Calculated properties

Within r2SCAN+rVV10, Rb2CdSnTe4 (space group I-42m) is found to have an atomic volume of 36 Å³ per atom. Th2SnTe (space group Fm-3m) was studied in r2SCAN+rVV10, where its atomic volume equals 29 Å³ per atom. Within r2SCAN+rVV10, PtWO4 (space group Cmmm) is found to have an atomic volume of 14 Å³ per atom. Within r2SCAN+rVV10, AuI2Cl (space group I4/mcm) (no spin) is found to have an atomic volume of 35 Å³ per atom. Within r2SCAN+rVV10, Hg3Cl2 (space group C2/m) is found to have an atomic volume of 26 Å³ per atom. Within r2SCAN, hafnium oxysulfide (space group P2_13) is found to have an atomic volume of 15 Å³ per atom. Within r2SCAN+rVV10, HfSnS3 (space group Cmc2_1) is found to have an atomic volume of 23 Å³ per atom. Experimentally, HfSnS3 (Pnma) has a volume of 23.42 Å³/atom (diffraction). Within r2SCAN, Sc3Ir2Si3 (space group Cmcm) is found to have an atomic volume of 17 Å³ per atom. Within r2SCAN, TlRaLaF6 (space group I4mm) is found to have an atomic volume of 20 Å³ per atom. Within r2SCAN, Lu3GaZr2F20 (space group P1) is found to have an atomic volume of 17 Å³ per atom. Within r2SCAN+rVV10, Li2BaSnS4 (space group I-42m) is found to have an atomic volume of 24 Å³ per atom. TiAl2Ge (space group I4/mmm) was studied in r2SCAN, where its atomic volume equals 15 Å³ per atom.